Computed values

1. monoclinic Mo4Li3O8 [C2]: r2SCAN+U max. atomic moment 1.70 μB, μ_0M_s 0.00 T
2. RbLiFe2O4 [Pma2]: DFT (r2SCAN) max. atomic moment 3.49 μB, μ_0M_s 0.00 T, magnetic energy difference ΔE = E_other − EFM (lowest-energy other order) -437 meV per magnetic atom
3. monoclinic VTaSr2O6 [C2]: r2SCAN+U max. atomic moment 1.42 μB, μ_0M_s 0.00 T, magnetic energy difference ΔE = E_other − EFM (lowest-energy other order) -33 meV per magnetic atom
4. tetragonal V4Fe2O13 [P-4]: r2SCAN+U max. atomic moment 3.66 μB, μ_0M_s 0.00 T, magnetic energy difference ΔE = E_other − EFM (lowest-energy other order) -188.8 meV per magnetic atom
5. tetragonal TiF2 [P42/mnm]: r2SCAN+U max. atomic moment 1.39 μB, μ_0M_s 0.00 T, magnetic energy difference ΔE = E_other − EFM (lowest-energy other order) -3 meV per magnetic atom
6. Ac2NiMnO6 [I4/mmm]: r2SCAN+U max. atomic moment 2.71 μB, μ_0M_s 0.00 T, magnetic energy difference ΔE = E_other − EFM (lowest-energy other order) -12 meV per magnetic atom
7. Heusler SnTiFe2: DFT (r2SCAN) max. atomic moment 2.19 μB, μ_0M_s 0.00 T, Fermi-level spin polarization magnitude 0.0 %
8. monoclinic CaCrO5As [C2/c]: r2SCAN+U max. atomic moment 2.29 μB, μ_0M_s 0.00 T, magnetic energy difference ΔE = E_other − EFM (lowest-energy other order) -30 meV per magnetic atom
9. monoclinic Co2KO4 [C2/m]: DFT (r2SCAN) (remark: the magnetic order is undecided) max. atomic moment 0.39 μB, μ_0M_s 0.14 T, Fermi-level spin polarization magnitude 100 %, magnetic energy difference ΔE = E_other − EFM (lowest-energy other order) 0.0 meV per magnetic atom
10. Na2NiFeF7 [Imma]: r2SCAN+U max. atomic moment 4.08 μB, μ_0M_s 0.25 T, magnetic energy difference ΔE = E_other − EFM (lowest-energy other order) -40 meV per magnetic atom [lab value: ordered moment = 4.93 μB (for Fe, 4.2 K, neutron powder diffraction), saturation moment per atom = 0.136 μB (weberite, 4.2 K)]
11. trigonal Os2Ra3NaO9 [P-3m1]: DFT (r2SCAN) max. atomic moment 0.88 μB, μ_0M_s 0.00 T, Fermi-level spin polarization magnitude 0.0 %, magnetic energy difference ΔE = E_other − EFM (lowest-energy other order) -218.9 meV per magnetic atom
12. cubic Ga2NiFe [Fm-3m]: DFT (r2SCAN) max. atomic moment 2.09 μB, μ_0M_s 0.00 T, Fermi-level spin polarization magnitude 0.0 %, magnetic energy difference ΔE = E_other − EFM (lowest-energy other order) -136.5 meV per magnetic atom
13. tetragonal GaFeRbAs2 [I-4m2]: DFT (r2SCAN) max. atomic moment 3.01 μB, μ_0M_s 0.00 T, Fermi-level spin polarization magnitude 0.0 %, magnetic energy difference ΔE = E_other − EFM (lowest-energy other order) -123 meV per magnetic atom
14. RbNiO2 [C2/m]: r2SCAN+U max. atomic moment 1.09 μB, μ_0M_s 0.00 T, magnetic energy difference ΔE = E_other − EFM (lowest-energy other order) -8 meV per magnetic atom
15. monoclinic CrNiSiO5 [C2/c]: r2SCAN+U max. atomic moment 1.74 μB, μ_0M_s 0.00 T, magnetic energy difference ΔE = E_other − EFM (lowest-energy other order) -33 meV per magnetic atom
16. V8O7F2 [R-3m]: r2SCAN+rVV10 max. atomic moment 2.12 μB, μ_0M_s 0.00 T, magnetic energy difference ΔE = E_other − EFM (lowest-energy other order) -418.8 meV per magnetic atom